Calculated properties

IInLiP [R3m, #160] / GLLB-SC (remark: doubtful) / hole eff. mass (directional harmonic avg.): 0.405 m_0
ordered Hg0.5Cd0.5Se [P3m1, #156] / rev-vdW-DF2 / softest optical mode frequency at q = 0 (negative if unstable): 23.86 cm-1
tungsten diselenide, 2D sheet, -1% in-plane biaxial strain / DFT-PBEsol / E_strain: 3.085 meV atom⁻¹ / mean in-plane stress (σ_xx + σ_yy)/2 (negative in compression): -1.599 N/m
C2MgSc2 [P-6m2, #187] / DFT-PBE / softest optical mode frequency at q = 0 (negative if unstable): 101.8 cm-1
PtSe2, sheet, +1% uniaxial strain in its plane, at right angles to a shortest lattice vector / HSE06@PBE / calculated E_g^dir: 2.058 eV
CoTi [Pm-3m, #221], +1.5% equibiaxial strain in (001), other strain components zero / PET-OMat-S (machine-learned potential) / softest optical mode frequency at q = 0 (negative if unstable): 203.6 cm-1
ordered Hf0.5Zr0.5S2, 2D sheet, uniaxially strained by +3.6% along a shortest lattice vector, transverse dimensions unchanged / DFT-PBE / average nearest-neighbor distance: 2.562 Å / out-of-plane distance between the outermost atoms: 2.833 Å / minimum first-shell coordination distance d_min of S: 2.554 Å / maximum first-shell S–neighbour separation r_max: 2.597 Å
AlInPSb [Pmm2, #25] / DFT (LDA) / average volume per atom: 26.3 Å^3/atom
Ba2HfO6Pb [P4/mmm, #123], +1.2% [001] uniaxial strain / r2SCAN+SOC / E_strain: 1.580 meV atom⁻¹ / longitudinal stress in uniaxial tension (+) or compression (−): 2.736 GPa
GaInO3 [R-3, #148] / PBEsol+D3(BJ) / average volume per atom: 11.1 Å^3/atom; vs measured: GaInO3 (P63/mmc): volume 11.42 Å³/atom (diffraction)
Mg3S2Se [R3, #146] / DFT-PBEsol / average volume per atom: 23.7 Å^3/atom
Cu2GaInO4 [P-3m1, #164], pressure: 3 GPa / HSEsol / calculated bandgap: 1.91 eV
B8CrW [C2/m, #12], -3% biaxial strain parallel to (100) / PET-OMat-S (machine-learned potential) / average volume per atom: 7.7 Å^3/atom
InVTe3 [P3m1], +2% biaxial strain in the (0001) plane / PBE+D3(BJ) / average volume per atom: 30.2 Å^3/atom
CdGaInSe4 [I-4, #82], -4.5% equibiaxial strain in (110), other strain components zero / GLLB-SC / hole eff. mass (directional harmonic avg.): 0.294 m_0
HgSeSnTe, 2D sheet, +1.5% in-plane biaxial strain / DFT-PBEsol / average nearest-neighbor distance: 2.769 Å / out-of-plane distance between the outermost atoms: 4.900 Å / minimum first-shell coordination distance d_min of Te: 2.723 Å / maximum first-shell Te–neighbour separation r_max: 2.723 Å
Cu4Ga3InO8 [P-3m1, #164], -2% biaxial strain parallel to (10-10) / optB88-vdW (remark: doubtful) / hole eff. mass (directional harmonic avg.): 1.828 m_0
Dion–Jacobson rubidium lanthanum tantalate / LAK / calculated bandgap: 3.05 eV; vs measured: band gap 3.88 eV (powder, diffuse reflectance)
MoSe2, sheet, on the lattice of MoS2 / DFT-PBEsol / ionization potential (IP): 5.20 eV
As6Re4S3 [R3m, #160], -2% [11-20] uniaxial strain / DFT-PBEsol / average volume per atom: 18.3 Å^3/atom
Cd5S5SeZn [P3m1, #156], pressure: 0.5 GPa / HSE06@PBE / calculated bandgap: 1.63 eV
BO4PbV [Cmce, #64] / PBE+U / E_f: -2.35 eV atom⁻¹
manganese titanate-II, pressure: 8 GPa / PBE+U / largest on-site spin moment: 4.045 μ_B; vs measured: MnTiO3 (R3c) at ambient pressure: ordered moment 3.9 μB (for Mn, at 2 K, by neutron diffraction)
ordered GeS0.125Se0.875 [Pm, #6], -3% biaxial strain parallel to (001) / rev-vdW-DF2 / unit-cell parameter a: 8.482 Å / b-axis length: 3.750 Å / lattice parameter c: 11.05 Å / theoretical density: 5.510 g/cm^3 / average nearest-neighbor distance: 2.555 Å / minimum first-shell coordination distance d_min of Ge: 2.452 Å
ordered Ga0.875Al0.125N [P3m1, #156], +1% biaxial strain parallel to (0001) / DFT-PBEsol / E_strain: 2.873 meV atom⁻¹ / average in-plane normal stress (+ tensile, − compressive): 4.177 GPa
GeN4Si2 [Pm, #6], -0.75% biaxial strain parallel to (100) / DFT-PBEsol (remark: doubtful) / hole eff. mass (directional harmonic avg.): 1.259 m_0
Be3O4Zn [Amm2, #38], uniaxial [010] strain of +2.25%, laterally clamped / HSE06@PBE / calculated bandgap: 5.36 eV
FeGeMn [P6_3/mmc, #194] / DFT-r2SCAN / DOS near E_F (about ±0.2 eV): 1.153 states/eV per atom / spin polarization ratio near the Fermi energy: -53.77 % / largest on-site spin moment: 2.923 μ_B
ordered Si0.5Ge0.5 [P3m1, #156], -2% [0001] uniaxial strain / Tersoff (force field) / E_strain: 4.371 meV atom⁻¹ / longitudinal stress in uniaxial tension (+) or compression (−): -3.289 GPa
Sn2GeSiO8 [Cmm2] / DFT-PBEsol / calculated bandgap: 1.46 eV
lanthanum tantalate [Cmmm, #65] / SCAN / hole eff. mass (directional harmonic avg.): 1.312 m_0
Heusler MnRh2Ge [Fm-3m] / DFT-PBE / E_f: -0.43 eV atom⁻¹